Computed values

When BeS2Zn (space group P-4m2) is calculated with DFT (PBEsol), the hole mass (harmonic mean over directions) is 0.432 m_e, the shear modulus (Hill average) is 46.59 GPa, the Young's modulus (Hill average) is 118.8 GPa, the elastic constant C11 is 157.6 GPa and the elastic constant C12 is 36.23 GPa.
When Ti2CS (space group P63/mmc) (at 10 GPa) is calculated with DFT (LDA), the density of states within about 0.2 eV of the Fermi level is 0.226 states/eV per atom.
When YGa2 (space group P6/mmm) (-2.25% biaxial strain in the (11-20) plane) is calculated with DFT (PBEsol), the strain normal to the (11-20) plane is 1.280 %.
We ran DFT (r2SCAN) on δ′-NbN (space group P63/mmc) (-2% biaxial strain in the (0001) plane) and found that its calculated band gap is 0.00 eV. In experiments on unstrained NbN (phase not stated), the band gap is 0 eV (a metal, no gap).
We ran DFT (PBE) on zinc-blende BeSe (space group F-43m) (-1.5% biaxial strain in the (001) plane) and found that its hole mass (harmonic mean over directions) is 0.354 m_e.
We ran DFT (PBEsol) on indium monoarsenide (InAs) and found that its longitudinal speed of sound in a polycrystal is 4.025 km/s, its transverse speed of sound in a polycrystal is 2.154 km/s and its elastic Debye temperature is 235.1 K. In experiments on InAs (F-43m), the longitudinal speed of sound is 4.35 km/s, the transverse speed of sound is 2.35 km/s and the Debye temperature is 248 K (cubic, 300 K).
When ordered AlAs0.5Sb0.5 (space group P-4m2) (at 2 GPa) is calculated with DFT (PBEsol), the lowest optical phonon at the zone centre (negative if imaginary) is 67.50 cm⁻¹, the mean lattice thermal conductivity at 300 K is 34.38 W/(m K), the lattice thermal conductivity across the c axis at 300 K is 36.16 W/(m K), the lattice thermal conductivity along the c axis at 300 K is 30.82 W/(m K) and the mean lattice thermal conductivity at 300 K with a single isotope of each element is 34.95 W/(m K).
When Heusler TiCu2In (space group Fm-3m) is calculated with DFT (PBEsol), the volume is 14.6 Å³/atom. In the lab, it shows a volume of 15.05 Å³/atom (diffraction).
When rock-salt tantalum(IV) carbide (at 8 GPa) is calculated with DFT (PBEsol), the electron-phonon coupling constant λ is 0.709 and the electrons' mean free path at 300 K is 5.292 nm. Measurements on TaC (Fm-3m) at ambient pressure find an electron–phonon coupling constant of 0.62.
When Al2GaP2Sb (space group Cm) is calculated with DFT (PBEsol), the calculated band gap is 0.70 eV.
We ran MEAM (force field) on hcp yttrium (+1.5% biaxial strain in the (0001) plane) and found that its energy relative to the unstrained cell is 3.840 meV/atom and its mean in-plane stress, positive in tension is 1.208 GPa.
We ran DFT (PBEsol) on MgPb3Se4 (space group Pm-3m) (remark: doubtful: the cell and its end members may not have kept one structure) and found that its energy of mixing from PbSe and MgSe in the Fm-3m structure is 77.28 meV/atom.
When LuRbS2 (space group R-3m) (on the lattice of KLuS2) is calculated with DFT (r2SCAN), the mean electron effective mass is 0.48 m_e.
When CuAu-I Ga0.5Al0.5As is calculated with PBE+D3 (remark: doubtful), the mean electronic relative permittivity is 11.59 and the long-wavelength refractive index (mean over directions) is 3.404.
We ran PW91 on CTiZr (space group R3m) and found that its density of states within about 0.2 eV of the Fermi level is 0.538 states/eV per atom, its mean Fermi velocity is 3.258 10⁵ m/s, its Drude plasma energy (mean over directions) is 3.551 eV, its Drude plasma energy (in the basal plane) is 3.848 eV, its Drude plasma energy (along c) is 2.866 eV and its resistivity times mean free path, ρλ (mean over directions) is 14.85 10⁻¹⁶ Ω m².
We ran PET-OMAD-S (machine-learned potential) on BaAuAs (space group P63/mmc) and found that its volume is 26.7 Å³/atom.